DFT results

Crystal; Space group; System; Functional; Remark; Result; experimental value
Fe5Co3Pt2; P4/mmm; -3% biaxial strain in the (001) plane, other dimensions held; GGA-PBEsol; -; "D(E) averaged from about 0.2 eV below to about 0.2 eV above EF 0.827 states/eV per atom; spin polarization ratio near the Fermi energy -50.40 %; maximum atom-resolved spin moment 2.726 Bohr magnetons; mean in-plane normal stress in the tension-positive convention -15.63 GPa"; -
MgCdZn₂O₄; Cm; uniaxially strained by +3% along [010]; HSE06@PBE; -; computed E_gap 2.48 eV; -
SnSi3; P3m1; -; PET-MAD-S 1.6 (machine-learned potential); -; atomic volume 23.6 Å³ per atom; -
MgNi₄S₈; R-3m; -; GGA-PBE; -; ΔHf -0.39 eV/atom; -
WS2; P63/mmc; +2.4% biaxial strain in the (0001) plane; GGA-PBE; -; computed smallest valence-to-conduction band gap at the same k-point 1.551 eV; unstrained WS2 (P63/mmc): smallest direct gap 2.0 eV (300 K, A exciton transition energy, exciton binding not added)
Sc₂As₂SeS₃Te₂; -; free-standing 2D crystal; GGA-PBEsol; doubtful: the result may have an error that comes from the set-up or the analysis; mean distance between the As site and its first-shell neighbors 2.730 Å; -
MoSSe; -; free-standing 2D crystal; PET-OMAD-S (machine-learned potential); -; lowest zone-centre optic mode frequency (negative when imaginary) 200.9 1/cm; -
InAlPAs; Pm; +1.5% uniaxial strain along [010]; r²SCAN; -; me* 0.13 mₑ; -
zinc-blende aluminum antimonide; -; constrained to the GaSb lattice; B3PW91; -; computed E_gap 2.21 eV; unstrained AlSb (F-43m): band gap 1.6 eV (300 K)
BaPbTi₂O₆; Imm2; biaxial ε∥ = -1%, (001) plane; GGA-PBE; -; "largest Ti–ligand distance in the first coordination shell 1.995 Å; lattice strain Δd/d0 of the (001) planes 0.635 %"; -
Ge₂SiN₄; I-42d; biaxial ε∥ = -1.5%, (100) plane; PET-OMAD-S (machine-learned potential); -; "energy difference ΔE with respect to the unstrained lattice 4.241 meV/atom; mean in-plane normal stress in the tension-positive convention -4.077 GPa"; -
Al4P3As; Cm; +2.4% biaxial strain in the (001) plane; PBE0@PBE; -; computed E_gap 2.62 eV; -
ScInN₂; R-3m; -; GGA-PBE; without LO-TO splitting; maximum zone-center phonon frequency (no LO-TO splitting) 563 1/cm; -
potassium wolframate; Fd-3m; -; GGA-PBE; -; atomic volume 18.3 Å³ per atom; K2WO4 (C2/m): volume 18.36 Å³/atom (diffraction)
hexagonal close-packed tungsten; -; -; r²SCAN; -; atomic volume 16.4 Å³ per atom; W (Im-3m): volume 15.85 Å³/atom (diffraction)
platinum(IV) sulfide; -; free-standing 2D crystal; SevenNet-l3i5 (machine-learned potential); -; average two-dimensional elastic modulus E2D 57.60 N/m; -